Calculated properties

InGaSTe [R3m] was studied in HSE06+D3, where its calculated smallest direct gap equals 1.430 eV and its hole mass (harmonic mean over directions) equals 0.351 m_e. trigonal ThNa$_{2}$As$_{2}$ [P$\bar{3}$m1] was studied in r2SCAN+SOC, where its calculated smallest direct gap equals 1.816 eV. Within sX-LDA, tetragonal In$_{2}$GeS [I$\bar{4}$2d] is found to have a calculated smallest direct gap of 0.190 eV. MgCd2S2Te [P3m1] was studied in HISS+SOC, where its calculated smallest direct gap equals 0.986 eV and its hole mass (harmonic mean over directions) equals 0.294 m_e. Within optB86b-vdW, the (010) face of monoclinic Al$_{5}$P$_{2}$As$_{2}$Sb [Cm] (6.0 Å thick layer) is found to have a calculated smallest direct gap of 0.470 eV. The (110) surface of HC2N3 [Cmc21] (7.7 Å film) was studied in HSE06, where its calculated smallest direct gap equals 4.799 eV. The (11$\bar{2}$0) face of trigonal AlTaN$_{2}$ [P3m1] (9.3 Å thick layer) was studied in HSE06 (remark: doubtful), where its calculated smallest direct gap equals 0.866 eV. The (11-20) surface of Cs2K2CdP2 [R-3m] (11.5 Å film) was studied in PBEsol, where its calculated smallest direct gap equals 0.643 eV. Within HSE06, CsLaSTe [R3m] is found to have a calculated smallest direct gap of 2.835 eV. The (010) face of monoclinic AlGaNSb [Cc] (3.7 Å thick layer) was studied in r2SCAN, where its calculated smallest direct gap equals 1.882 eV. The (11$\bar{2}$0) face of trigonal PtCs$_{2}$F$_{6}$ [P$\bar{3}$m1] (9.3 Å thick layer) was studied in LDA, where its calculated smallest direct gap equals 1.805 eV. The (10$\bar{1}$0) face of trigonal Cs$_{3}$F$_{2}$Cl [P$\bar{3}$m1] (15.2 Å thick layer) was studied in HSE06, where its calculated smallest direct gap equals 5.370 eV. Within PBEsol, the (001) face of tetragonal Sr$_{5}$O$_{4}$ [I4/m] (10.4 Å thick layer) is found to have a calculated smallest direct gap of 0.496 eV. The (11$\bar{2}$0) face of rhombohedral Al$_{2}$InBAs$_{4}$ [R3m] (5.9 Å thick layer) was studied in HSE12, where its calculated smallest direct gap equals 0.712 eV. The (001) face of alpha-VAgO$_{3}$ [C2/c] (7.9 Å thick layer) was studied in HISS, where its calculated smallest direct gap equals 3.796 eV. Within HISS, orthorhombic ZnCdSSe [Pmn2$_{1}$] is found to have a calculated smallest direct gap of 2.662 eV. As measured, Cd0.5Zn0.5S0.5Se0.5 (wurtzite, P63mc) has a band gap of 2.45 eV (film, 300 K, optical transmission). Within HSEsol, the (11$\bar{2}$0) face of trigonal AlSrSiH [P3m1] (16.8 Å thick layer) is found to have a calculated smallest direct gap of 1.501 eV. Within mBEEF, monoclinic ordered In$_{0.4}$Al$_{0.6}$As [Cm] is found to have a calculated smallest direct gap of 1.403 eV. Within PBEsol, the (110) surface of LiMgN [F-43m] (8.8 Å film) is found to have a calculated smallest direct gap of 1.343 eV. Experimentally, bulk LiMgN (alloy, Fm-3m) has a band gap of 3.3 eV. The (010) face of monoclinic MgSbSe$_{2}$I [C2/m] (4.0 Å thick layer) was studied in HISS+SOC, where its calculated smallest direct gap equals 3.043 eV. The (0001) face of rhombohedral Nb$_{2}$O$_{3}$ [R$\bar{3}$] (9.6 Å thick layer) was studied in HSE06, where its calculated smallest direct gap equals 0.881 eV. The (001) face of monoclinic InAgBaP$_{2}$ [C2/m] (9.1 Å thick layer) was studied in HSE12, where its calculated smallest direct gap equals 1.198 eV. Within HSE06, the (10$\bar{1}$0) face of trigonal Rb$_{2}$FrBr$_{3}$ [P$\bar{3}$m1] (8.6 Å thick layer) is found to have a calculated smallest direct gap of 3.966 eV. A sheet of ScInTe3 [Cmc21] (2 layers) was studied in HSE03, where its calculated smallest direct gap equals 1.218 eV. The (110) surface of Tl2S2Te [Cmc21] (17.8 Å film) was studied in PBEsol, where its calculated smallest direct gap equals 0.596 eV. The (010) face of orthorhombic GaTlO$_{2}$ [Ima2] (8.0 Å thick layer) was studied in HISS, where its calculated smallest direct gap equals 3.105 eV. rhombohedral SiC [R3m] was studied in HISS, where its calculated smallest direct gap equals 3.891 eV and its hole mass (harmonic mean over directions) equals 0.628 m_e. Experiment gives SiC (3C, F-43m) a smallest direct gap of 6.0 eV (298 K). Experiment gives SiC (alpha, wurtzite, P63mc) a hole mass of 1 m_e (300 K). The (11$\bar{2}$0) face of hexagonal BiK$_{2}$Rb [P$\bar{6}$m2] (6.2 Å thick layer) was studied in HISS+SOC, where its calculated smallest direct gap equals 0.206 eV. Within HISS, monoclinic Sn$_{3}$Pb$_{3}$SeTe$_{5}$ [P2/m] is found to have a calculated smallest direct gap of 0.221 eV. A sheet of Hf2Zr3Se10 [C2/m] (2 layers) was studied in N12-SX, where its calculated smallest direct gap equals 1.239 eV. Within HSE06, the (010) surface of BaAuBiSe3 [P21/m] (6.4 Å film) (remark: doubtful: the cells may differ in a second way, such as a distortion that only some of them made, so their differences needn't come from the stated change) is found to have a calculated smallest direct gap of 1.372 eV. An atomically thin sheet of monoclinic BiSbSeTe$_{2}$ [Cm] (N = 2 layers) was studied in r2SCAN+D4, where its calculated smallest direct gap equals 0.673 eV.